Ni$_3$Sn$_2$Bi$_2$ [Cm], -3% biaxial strain in the (010) plane, other dimensions held; PBEsol (remark: doubtful); strain energy: 26.36 meV atom⁻¹
orthorhombic PtSi [Pnma], -2.4% biaxial strain in the (001) plane; r2SCAN; V/N: 14.7 A^3/atom [expt.: unstrained PtSi (Pnma): volume = 14.79 Å³/atom (diffraction)]
Hf$_3$Mo$_2$N$_5$ [R$\bar{3}$m]; PBEsol; calculated density: 12.33 g/cm3; average distance from each atom to its closest neighbor: 2.199 Å; lattice parameter a: 3.142 Å; c: 37.67 Å; average nearest-neighbor distance at the 6-coordinate Hf site: 2.208 Å
Au$_3$PdCu$_4$Sn$_4$ [Amm2]; PBEsol; calculated density: 11.38 g/cm3; average distance from each atom to its closest neighbor: 2.653 Å; lattice parameter a: 5.681 Å; cell length b: 5.675 Å; c: 12.91 Å; average nearest-neighbor distance at the 10-coordinate Pd site: 2.788 Å
FeCr2S2Se2 [C2/m], -0.8% biaxial strain in the (001) plane; MACE-MPA-0 (machine-learned potential); V/N: 17.6 A^3/atom
Sn$_3$Ge$_3$Si$_4$ [Imm2], +0.75% biaxial strain in the (001) plane; GFN1-xTB (tight binding); strain energy: 0.756 meV atom⁻¹; mean in-plane stress σ$_∥$ (positive = tensile): 0.660 GPa
MgSnN$_2$ [R3m]; PBE; bulk modulus B: 114 GPa
NbPt$_2$S$_2$Te$_4$ [P3m1], +2% biaxial strain in the (0001) plane; PBEsol; calculated band gap: 0.00 eV
Li$_2$NbBiO$_6$ [R$\bar{3}$], -1% biaxial strain in the (11-20) plane; HSE06@PBE; calculated band gap: 3.11 eV
Mg4N [Pm-3m]; PET-OMat-S (machine-learned potential); heat of formation: -0.20 eV/atom
SnMgO2 [P4mm]; LDA; calculated direct band gap: 1.849 eV
InB$_7$P$_8$ [P$\bar{6}$m2]; PBE+D3(BJ) (remark: doubtful: the gap is so narrow that the bands may be crossed or inverted); calculated direct band gap: 0.253 eV
In$_8$AsPSb$_6$ [Imm2], +1.5% uniaxial strain along [100]; PET-OMAD-S (machine-learned potential); V/N: 32.7 A^3/atom
HfMoS2Te2 [P3m1]; rev-vdW-DF2; electronic density of states near the Fermi level (within about 0.2 eV): 0.413 states/eV per atom
MnFeNi2 [Pmmm], +2.4% biaxial strain in the (001) plane; SevenNet-0 (machine-learned potential) (remark: not the ground state); strain energy: 9.612 meV atom⁻¹; mean in-plane stress σ$_∥$ (positive = tensile): 5.341 GPa
WHfV2O8 [Cmmm]; r2SCAN (remark: doubtful: it includes the strain energy of another functional's geometry); heat of formation: -2.81 eV/atom
RbAsF6 [R-3]; r2SCAN+rVV10+SOC; electron effective mass m*: 0.85 m_0
GeBi$_2$Sb$_2$Te$_7$ [P$\bar{3}$m1], -3% uniaxial strain along [11-20]; HSE06@PBE (remark: doubtful: the step to a band edge, which was taken from another method's bands, may not hold here); calculated direct band gap: 0.312 eV
alpha-Si$_3$N$_4$, -0.5% biaxial strain in the (11-20) plane; PBEsol; electron effective mass m*: 0.68 m_0 [expt.: Si3N4 (amorphous): electron mass = 0.5 m_e (film, approximate value)]
In$_4$Al$_2$P$_5$Sb [Pm], -3% uniaxial strain along [001]; HSE06@PBE; calculated band gap: 1.12 eV
CaPbSn$_2$Se$_6$ [P4/mmm]; PET-OMat-S (machine-learned potential); heat of formation: -0.28 eV/atom
CuInSiO$_4$ [I2$_1$2$_1$2$_1$], at 3 GPa; LDA; V/N: 10.8 A^3/atom
ferroelectric LiTaO$_3$ [R3c], -1.2% biaxial strain in the (0001) plane; PBEsol (remark: without LO-TO splitting); top zone-centre optical mode: 907 1/cm
Hf$_2$TiSiO$_8$ [I$\bar{4}$m2]; PBE; calculated band gap: 3.63 eV